DFT results

Calculations on In5AsP2SO2 (No. 25) with HSE06 yield a computed bandgap energy of 0.2 eV.
Calculations on PtNi (R-3m) with TASK yield a magnetic moment per atom of 0.6 μ_B/atom. As measured, PtNi (disordered, Fm-3m) has a saturation moment per atom of 0.25 μB (disordered, vibrating sample magnetometer).
With PBEsol, we obtain for BaGaGeF (No. 129) a ΔHf of -1.7 eV atom⁻¹.
Calculations on EuAg4Sb2 (No. 166) with HSE06 yield a magnetic moment per atom of 1.0 μ_B/atom. Experiment gives it a saturation moment per atom of 0.9857 μB (trigonal CaCu4P2-type, single crystal, in a saturating field, 2 K, VSM magnetisation).
With PBEsol, we obtain for Hg2Zn4TeSSe4 (No. 5) an average electron effective mass of 0.04 m_0.
With PBEsol, we obtain for FrLuTe2 (P63/mmc) (remark: without LO-TO splitting) a maximum zone-center phonon frequency (no LO-TO splitting) of 153 1/cm.
Calculations on Mg2ZnS2Se (No. 36) with r²SCAN+D4 yield an average electron effective mass of 0.23 m_0.
Calculations on SnZrI4Cl2 (No. 2) with r2SCAN yield a ΔHf of -1.2 eV atom⁻¹.
Calculations on W2Ru3Pt3 (No. 187) with PET-OMat-S (machine-learned potential) yield a bulk modulus K of 291 GPa.
With MACE-MPA-0 (machine-learned potential), we obtain for Ti2V3Cu (No. 166) a ΔHf of 0.0 eV atom⁻¹.
With PET-OMAD-S (machine-learned potential), we obtain for CsCl-type CoGa (uniaxial strain ∥ [001]: +2%) a strain energy of 0.640 meV/atom and a stress along the uniaxial loading direction (positive for tension) of 0.660 GPa.
With HSE06, we obtain for Sn2V2CGe3 (No. 25) (same cell size and shape as Sn2Si2CGe3) (remark: doubtful: the cell isn't fully relaxed) a computed bandgap energy of 0.0 eV.
Calculations on K3Ta2BiO9 (No. 164) with r2SCAN yield a lowest optical phonon frequency at Γ (imaginary shown as negative) of 135.4 1/cm, an average high-frequency dielectric constant of 4.955, a mean long-wavelength refractive index of 2.226 and an extraordinary minus ordinary refractive index of -0.007.
Calculations on Ca2CuAuGa (No. 8) with LDA yield a DOS within ~0.4 eV of EF of 0.514 states/eV per atom.
With DD-r²SCANH, we obtain for BaPtSeO6 (No. 149) (same cell size and shape as BaPtTeO6) a computed minimum direct band gap of 4.093 eV.
Calculations on CaPd2P2 (No. 123) with r2SCAN yield a bulk resistivity at room temperature of 22 μΩ-cm.